DFT results

Task: estimate the HSE06+D3 result for tungsten(IV) selenide (WSe2) in P-6m2, #187 (+3% biaxial (0001) strain at constant perpendicular cell length).
Answer: mean nearest-neighbour distance 2.536 Å, distance from tungsten to the closest atom in its first coordination shell 2.535 Å and distance from tungsten to the furthest atom in its first coordination sphere 2.536 Å

Task: estimate the rSCAN result for double perovskite barium ferromolybdate.
Answer: mean density of states in a window of roughly ±0.2 eV centred on EF 0.184 states/eV per atom, spin polarization P close to the Fermi level -100 % and maximum local spin moment 3.884 Bohr magnetons
In the lab, it shows an ordered moment of 4.1 μB (for Fe, 10 K, neutron powder diffraction).

Q: What does PBEsol+DMFT give for FePSe in Immm, #71 (at the lattice parameters of TiPSe)?
A: The highest long-lived on-site d-electron moment in the paramagnetic (PM) phase is 0.955 Bohr magnetons, the maximum instantaneous local moment of a d shell is 2.043 Bohr magnetons and the quasiparticle mass enhancement is 1.848.

Task: estimate the SCAN result for BaSrTl2I6 in R3, #146.
Answer: mean atomic volume 49.7 Å³/atom

Task: estimate the EAM (force field) result for CoPt2Pd5 in I4/mmm, #139.
Answer: lowest zone-center optical phonon frequency (negative if imaginary) 92.16 cm-1

Task: estimate the DFT (r2SCAN) result for ScCuOSe in R-3m, #166 (at the lattice parameters of ScCuOS).
Answer: mean nearest-neighbour distance 2.206 Å and mean distance between the selenium site and the 4 closest atoms 2.381 Å

Task: estimate the r2SCAN+D3(BJ) result for sulphur (S) in P21/c, #14 (+2% biaxial (010) strain at constant perpendicular cell length).
Answer: theoretical lowest direct bandgap 2.660 eV

Q: What does hybrid DFT (HSE06) give for Ta2AlC in P63/mmc (at 15 GPa)?
A: The mean density of states in a window of roughly ±0.2 eV centred on EF is 0.242 states/eV per atom.

Q: What does LAK give for In3Y4BN8 in P3m1, #156 (under 10 GPa pressure)?
A: The hole eff. mass (directional harmonic avg.) is 5.062 m_0.

Q: What does SevenNet-0 (machine-learned potential) give for PdNi2SnIn6 in Pm (remark: doubtful: it relaxed to a cell whose proportions differ from the given one's by over 8%)?
A: The E_form is -0.17 eV per atom.

Q: What does PET-MAD-S 1.6 (machine-learned potential) give for RaCd2P2 in P-3m1?
A: The C44 is 17.31 GPa, the Hill-averaged Poisson ratio is 0.289, the longitudinal sound velocity vl (polycrystalline) is 3.618 km/s, the polycrystalline transverse sound velocity is 1.972 km/s and the Debye temperature derived from elastic moduli is 217.8 K.

Q: What does DFT-PBEsol give for LaLiCdAs2 in P3m1?
A: The incompressibility is 62 GPa.